Zr5TiN6 in #12
functional: MACE-MPA-0 (machine-learned potential)
volume: 11.9 Å³/atom

SnSiO4 in #20, biaxially strained by +2% in the (001) plane
functional: PBEsol
volume: 16.7 Å³/atom

CSi7 in #146, biaxially strained by +0.8% in the (0001) plane
functional: Tersoff (force field)
volume: 15.7 Å³/atom

rock-salt LiCl in Fm-3m, +1% biaxial strain in the (110) plane
functional: LDA
volume: 15.5 Å³/atom
experimental value: unstrained LiCl (Fm-3m): volume = 17.00 Å³/atom (diffraction)

Sc4GaN5 in #139
functional: PBEsol
volume: 10.9 Å³/atom

Mo3TiS5Se3 in #156
functional: rVV10
volume: 19.6 Å³/atom

Zn4Ga2O7 in P63/mmc, +0.75% uniaxial strain along [11-20]
functional: PBEsol
volume: 11.3 Å³/atom

Mg5CdO6 in #12
functional: PBE
volume: 10.3 Å³/atom